Sn2Sc2Ca (P4mm, tetragonal); HSE06 (remark: doubtful: the step to a band edge, which was taken from another method's bands, may not hold here); calculated smallest direct gap 0.697 eV
CrCaCl5 (C2/c, monoclinic), ferromagnetic; r2SCAN+rVV10; largest atomic spin magnetic moment 2.849 μ_B
TiZrBa2O6 (Fm-3m, cubic), (110) plane strained biaxially by +1.6%; PBE; ΔE vs. the undeformed cell 7.054 meV per atom; ⟨σ∥⟩ (tension positive) 4.818 GPa
CoHf2GeSi3 (Cmcm, orthorhombic); PBE; heat of formation -0.59 eV/atom
α-MgCl2 (R-3m); PBE+D3; V/N 22.6 Å³/atom; vs measured: volume 21.88 Å³/atom (diffraction)
MoReSe4 (Cm), on the lattice of MoReTe4; PBE+D3(BJ); DOS near EF (about ±0.2 eV) 0.489 states/eV per atom; spin polarization near the Fermi level -2.30 %; largest atomic spin magnetic moment 0.188 μ_B
NaHS (P21/m, monoclinic); PBEsol; unit-cell edge length a 3.796 angstrom; cell length b 4.501 angstrom; lattice parameter c 5.853 angstrom; density 1.887 g cm⁻³; ⟨dNN⟩ 1.771 angstrom; conventional unit cell angle β 99.40 deg; vs measured: a = 3.916, b = 4.454, c = 5.938 Å (4 K, neutron powder diffraction, on the paper's own axes); NaHS (R-3m): density 1.79 g/cm³ (298 K)
Ti5TlS8 (C2/m, monoclinic); r2SCAN; V/N 18.8 Å³/atom
CoFeNa2As2 (P-4m2, tetragonal); PET-OMat-S (machine-learned potential); lowest zone-center optical phonon frequency (negative if imaginary) 129.0 cm-1
Sn4SiGe3 (Cm), +1.5% biaxial strain in the (001) plane; optB88-vdW; V/N 30.7 Å³/atom
Zn4SSe2Te (P3m1, trigonal), (0001) plane strained biaxially by +0.8%; revPBE; electron effective mass m* 0.12 m0
SnPbCSe (R3m, rhombohedral); SevenNet-l3i5 (machine-learned potential) (remark: doubtful: it includes the strain energy of another functional's geometry); heat of formation 0.53 eV/atom